When Mo2Re2S5TeSe2 (space group Pm, #6) is calculated with rVV10, the average volume per atom is 20.1 Å^3/atom. When MgIn2Se2Te2 (space group C2, #5) is calculated with PET-MAD-S 1.6 (machine-learned potential), the average volume per atom is 32.4 Å^3/atom. When CaBeAsH (space group P3m1) is calculated with r2SCAN meta-GGA, the average volume per atom is 14.6 Å^3/atom. We ran HSE06 hybrid DFT on SrPb2SnTe3S (space group Pm, #6) (uniaxial strain ε = -2% along [100]) and found that its average volume per atom is 33.3 Å^3/atom. We ran r2SCAN meta-GGA on La4AsTe3 (space group R-3m, #166) and found that its average volume per atom is 33.0 Å^3/atom. When MgLaNi2Sn2 (space group P-3m1) is calculated with MACE-MPA-0 (machine-learned potential), the average volume per atom is 20.8 Å^3/atom. When GeSiCSn (space group I212121) (-1% uniaxial strain along [010]) is calculated with HSE06 hybrid DFT, the average volume per atom is 17.7 Å^3/atom. We ran r2SCAN+D3(BJ) on C3H3BrN2S3 (space group P21/m) (-1.5% biaxial strain in the (001) plane) and found that its average volume per atom is 15.9 Å^3/atom. We ran HSE06 hybrid DFT on BeO (space group Fm-3m) and found that its average volume per atom is 5.9 Å^3/atom. When BeO (P63mc) is measured, the volume is 6.90 Å³/atom (diffraction). When K2SeCl2Br4 (space group I4/m, #87) is calculated with HSE06 hybrid DFT, the average volume per atom is 31.6 Å^3/atom. When RbAgC2 (space group P4_2/mmc, #131) is calculated with SevenNet-0 (machine-learned potential), the average volume per atom is 27.8 Å^3/atom. We ran r2SCAN meta-GGA on PbCd2ZnSe4 (space group P1) (P1 order with 54% unlike pairs) and found that its average volume per atom is 27.7 Å^3/atom. When ordered Si0.5Ge0.5 (space group Pmma, #51) is calculated with rMS-RPBEl, the average volume per atom is 21.6 Å^3/atom. When C26H16 (space group P-1, #2) is calculated with r2SCAN+D3(BJ), the average volume per atom is 8.9 Å^3/atom. As measured, it has a volume of 9.36 Å³/atom (123 K, diffraction). When CoFe7B4 (space group Amm2, #38) is calculated with SevenNet-0 (machine-learned potential), the average volume per atom is 9.0 Å^3/atom. When CaLa2MnO6 (space group R-3, #148) is calculated with AM05, the average volume per atom is 12.9 Å^3/atom. We ran r2SCAN meta-GGA on CoTaMo4 (space group Cmmm) and found that its average volume per atom is 15.4 Å^3/atom. We ran MACE-MPA-0 (machine-learned potential) on Mn8Ga (space group I4/mmm, #139) and found that its average volume per atom is 11.6 Å^3/atom. When Al7P6Sb (space group Cm, #8) (uniaxial strain ε = +1.5% along [010]) is calculated with GGA-PBEsol, the average volume per atom is 21.7 Å^3/atom. We ran PBEsol+SOC on TiGa7 (space group Fm-3m, #225) (+1% (001) biaxial strain) and found that its average volume per atom is 16.6 Å^3/atom. When Ca3GeO (space group Imma, #74) (uniaxial strain ε = +2% along [100]) is calculated with r2SCAN+D3(BJ)-ATM, the average volume per atom is 20.8 Å^3/atom. When unstrained Ca3GeO (Pm-3m) is measured, the volume is 21.14 Å³/atom (diffraction). We ran GGA-PBEsol on ordered BaIn2.5Al1.5 (space group P-4m2, #115) (at p = 1 GPa) and found that its average volume per atom is 26.0 Å^3/atom. When Ag2HgSiSeTe3 (space group Cm) is calculated with PET-MAD-S 1.6+D3(BJ) (machine-learned potential), the average volume per atom is 29.4 Å^3/atom. When HfZrPt12In2 (space group I4/mmm, #139) is calculated with r2SCAN+D3(BJ)-ATM, the average volume per atom is 16.1 Å^3/atom.